[SCAN] Al2Li2Te3Se [C2, no. 5]: energy relative to the composition-weighted average of LiAlSe2 and LiAlTe2 in their I-42d forms = 8.957 meV per atom
[HSE06] potassium tin hydride KSnH [Ama2, no. 40]: lattice parameter a = 4.665 Å, length of lattice vector b = 13.15 Å, lattice parameter c = 5.513 Å, density = 3.119 g/cm3, nearest-neighbor distance averaged over all atoms = 2.087 Å, distance from tin to the closest atom in its first coordination shell = 1.803 Å
[r²SCAN] Ta-W-Mo compound TaW2Mo5 [I4/mmm, no. 139]: E_form = -0.07 eV per atom
[optB88-vdW] scandium copper telluride ScCuTe2 [P-421m, no. 113]: average volume per atom = 25.2 Å3/atom
[AM05] V-Mo compound V3Mo2 [R-3m, no. 166], under 12 GPa: DOS within ~0.2 eV of E_F = 0.794 states/eV per atom
[evGW0@r2SCAN] Sc2Ag2S3Se [C2, no. 5]: calculated lowest direct band-gap energy E_dir = 3.631 eV
[HISS] Ti6Hf2NbIn3 [Cmmm]: average volume per atom = 19.0 Å3/atom
[PBEsol] NbTiGeC [P-6m2, no. 187]: ρ(300 K) = 28.4 μΩ-cm
[HSE06] Al2Ag2STeSe2 [C2, no. 5]: calculated band gap E_g = 2.32 eV
[r²SCAN] Sc4As3S [Cmmm], -2% biaxial strain in the (001) plane: lattice parameter a = 7.506 Å, length of lattice vector b = 10.60 Å, lattice parameter c = 3.874 Å, density = 4.703 g/cm3, nearest-neighbor distance averaged over all atoms = 2.648 Å, distance from scandium to the closest atom in its first coordination shell = 2.639 Å
[rVV10] ZnSbO2F [P21/m, no. 11]: E_form = -1.75 eV per atom
[PET-OMat-S (machine-learned potential)] Hg-Ni compound HgNi [Pm-3m, no. 221]: average volume per atom = 15.6 Å3/atom; vs experiment: HgNi (P4/mmm): volume = 13.99 Å³/atom (diffraction)
[HSE06] Pd-Ni-Al compound PdNi2Al3 [P4/mmm, no. 123]: average volume per atom = 12.6 Å3/atom
[HSE06] Nb-W compound Nb2W5 [R-3m, no. 166], ε_biax = -0.5% in the (0001) plane: calculated band gap E_g = 0.00 eV
[PET-MAD-S 1.6 (machine-learned potential)] Hf2N2S [P63/mmc, no. 194]: incompressibility = 169 GPa
[HSE06] Heusler AlCo2Nb, +4.5% [001]/[110] shear strain: magnetization M = 0.52 μB/atom; vs experiment: unstrained AlCo2Nb (Fm-3m): saturation moment per atom = 0.338 μB (at 4.2 or 5 K)
[PET-OMAD-S (machine-learned potential)] Ta-Nb-W-Ru compound Ta2NbWRu2 [Cmmm, no. 65], +1.5% uniaxial strain parallel to [001]: wavenumber of the lowest-lying optical phonon at the Brillouin zone centre (negative if imaginary) = 104.3 cm-1
[HISS] LiScBaSSe2 [Cmcm, no. 63], ε_biax = +1% in the (100) plane: average volume per atom = 23.6 Å3/atom
[MACE-MPA-0 (machine-learned potential)] strontium indium oxide Sr2In2O5 [P4/mmm, no. 123] (remark: without LO-TO splitting): highest-frequency Γ mode without LO–TO splitting = 670 cm-1
[MACE-MPA-0 (machine-learned potential)] Mg-Sc-Ir-Pb compound MgScIrPb [F-43m, no. 216]: E_form = -0.25 eV per atom
[Stillinger-Weber (force field)] ZnHgSSe [P3m1, no. 156], ε_biax = +1% in the (0001) plane: average volume per atom = 24.0 Å3/atom
[SOGGA] PbGeSn2S3Se [Pm] (remark: doubtful: differences from other cells or methods may come from unequal k-meshes, smearings or other settings): wavenumber of the lowest-lying optical phonon at the Brillouin zone centre (negative if imaginary) = 32.26 cm-1
[r²SCAN] Ta-Nb-Fe compound TaNb5Fe2 [I4/mmm, no. 139]: magnetization M = 0.20 μB/atom
[M08-HX] In3Al3PSb5 [P3m1]: calculated band gap E_g = 2.42 eV